DFT results

formula & symmetry & case & experiment & functional & remark & calculated bandgap [eV] \\
\hline
CuSe$_{2}$Br & P2$_{1}$/c & - & - & HSE06 & - & 1.65 \\
Ba$_{8}$Sr$_{5}$Au$_{4}$Si$_{2}$ & Immm & - & - & GGA-PBE & - & 0.00 \\
NaHoO2 & R-3m & - & - & HSE06 & 4f levels left out & 5.97 \\
LiYS2 & I41/amd & - & - & r²SCANh & - & 3.01 \\
KSbAsCl7 & Ima2 & - & - & r²SCAN+rVV10 & - & 3.61 \\
GdMoB$_{2}$ & Pnma & - & - & r²SCAN & - & 0.00 \\
aluminium oxybromide & Pmmn & - & - & HSE06 & - & 5.51 \\
Mg$_{7}$Zr$_{3}$As$_{4}$Se$_{6}$ & R$\bar{3}$m & - & - & LDA & - & 0.00 \\
Li$_{2}$Ta$_{2}$CN$_{2}$ & R$\bar{3}$m & - & - & r²SCAN & - & 0.00 \\
chalcopyrite LGSe & - & - & band gap = 3.4 eV (powder, optical band gap) & HSE06 & - & 3.18 \\
BiUTaO$_{6}$ & P$\bar{1}$ & - & - & GGA-PBEsol & - & 0.00 \\
Fr$_{3}$SnBr$_{5}$ & P6$_{3}$/mcm & - & - & HSE06 & - & 3.33 \\
Cu$_{8}$B$_{24}$S$_{13}$ & P1 & - & - & DD-r²SCANH with spin-orbit coupling & - & 2.05 \\
SrMg$_{2}$As$_{2}$ & P$\bar{3}$m1 & - & - & r²SCAN+rVV10 & - & 1.70 \\
ScFe$_{4}$P$_{2}$ & P4$_{2}$/mnm & without spin polarization & - & r²SCAN & - & 0.00 \\
BaSnAs & P4/nmm & - & - & r²SCAN & - & 0.00 \\